compound  symmetry  system  functional  remark  theoretical direct gap E_g,dir [eV]  experiment
GaNbC2  P6_3mc, no. 186  +3% biaxial strain in the (11-20) plane, other dimensions held  LAK  -  0.990  -
Br2Cl3F3  Cm, no. 8  -2.4% uniaxial strain along [010]  LDA  doubtful: it relaxed to a cell whose proportions differ from the given one's by over 8%  1.254  -
MgZnO2  R3m  -  HSE06  -  3.269  MgZnO2 (alloy, P63mc): band gap 4.5 eV (film)
SrTiO3  P4mm, no. 99  -  r2SCAN  -  2.662  SrTiO3 (cubic perovskite): smallest direct gap 3.75 eV (Γ-Γ)
ZrHfTi2O8  P-1, no. 2  -  r2SCAN+rVV10  -  2.466  -
LuAgSe2  P2_12_12_1, no. 19  -  r2SCAN+rVV10  -  1.570  -
CaMgAsBr  Pmm2  -  SCAN  -  1.676  -
Ba2ScNbO6  Fm-3m, no. 225  on the lattice of Ba2YNbO6  PBE0  -  4.708  -